First-principles data

MnB4 (space group P21/c) | vdW-DF-cx | m_spin(Mn) 0.00 μB
hexagonal YAlO3 (space group P63/mmc) | r2SCAN+D4 | a-axis length 3.447 angstrom | c-axis lattice parameter 11.349 angstrom [measured: a = 3.678, c = 10.52 Å (hexagonal)]
cubic perovskite BaTiO3 | r2SCAN+D4 | average volume per atom 13 Å³ per atom [measured: volume = 12.89 Å³/atom (diffraction)]
NbSe3 (space group P21/m) | r2SCAN+rVV10 | G_iso 27.1 GPa | E_iso 67.7 GPa | effective isotropic Poisson ratio 0.251 | elastic constant C11 56.7 GPa | elastic constant C12 18.6 GPa | elastic constant C13 25.8 GPa [measured: Young's modulus = 250 GPa (298 K, along chain axis, vibrating reed)]
YAg2 (space group I4/mmm) | r2SCAN0 | average volume per atom 21 Å³ per atom
monazite LaPO4 | HSE06+D3 | theoretical smallest valence-to-conduction band separation at the same k-point 7.77 eV [measured: band gap = 8.7 eV]
PbFCl-type SrClF | revPBE | theoretical smallest valence-to-conduction band separation at the same k-point 5.94 eV
orthorhombic perovskite NaOsO3 | DFT (r2SCAN) | average volume per atom 11 Å³ per atom
Ba2YTaO6 (space group Fm-3m) | DFT (PBE) | clamped-ion dielectric permittivity ε(∞) 4.60
2H-WSe2 | DFT (PBE) (remark: without LO-TO splitting) | maximum zone-center phonon frequency (no LO-TO splitting) 299 cm^-1 [measured: highest zone-centre phonon = 310 cm⁻¹ (resonant Raman scattering)]
tetragonal Mn2B (space group I4/mcm) | DFT-LDA | m_spin(Mn) 0.00 μB | m_spin(B) 0.00 μB
NaGe3P3 (space group Pmc2_1) | revPBE | average volume per atom 24 Å³ per atom [measured: volume = 22.51 Å³/atom (93 K, diffraction)]
Rh2Si (space group Pnma) | rev-vdW-DF2 | m_spin(Rh) 0.00 μB
Ga2Sn2S5 (space group Pna2_1) | HSEsol | E_form -0.7 eV atom⁻¹
sulvanite Cu3NbSe4 (space group P-43m) | vdW-DF-cx | E_form -0.5 eV atom⁻¹
CsTbCdSe3 (space group Cmcm) | HSE06+D3 | E_form -1.6 eV atom⁻¹
CsInCl3 (space group I4/m) | DFT (PBEsol) | a-axis length 16.862 angstrom | c-axis lattice parameter 10.942 angstrom
9R-BaRuO3 (space group R-3m) | revTPSS | a-axis length 5.735 angstrom | c-axis lattice parameter 21.650 angstrom [measured: a = 5.75, c = 21.6 Å (9R, ceramic)]
pyrite-type MnSe2, structure relaxed at the r²SCAN level | G0W0 from r2SCAN+U with spin-orbit coupling | theoretical band gap 1.9 eV
BaFeSi4O10 (space group P4/ncc) | r2SCANh | K0 92 GPa [measured: bulk modulus = 62 GPa (gillespite I (tetragonal), single crystal, isothermal, static compression)]
zincite (ZnO) | revPBE+D3 (remark: the highest of several in any direction) | longitudinal-optical (LO) phonon frequency at the Brillouin zone center 538 cm^-1 [measured: zone-centre LO phonon = 591 cm⁻¹ (wurtzite, E1, bulk, Raman spectroscopy)]
Zn3In2S6 (space group P3m1) | hybrid DFT (HSE06) | theoretical smallest valence-to-conduction band separation at the same k-point 0.76 eV [measured: band gap = 2.8 eV (optical absorption)]
triclinic ZnMoO4 | r2SCANh | theoretical band gap 4.9 eV [measured: optical gap = 3.96 eV (roughly, as the cut-off of a 2 mm thickness, at an unstated temperature, by optical transmission, on a single crystal)]
almandine garnet Fe3Al2Si3O12 | LAK | theoretical smallest valence-to-conduction band separation at the same k-point 0.91 eV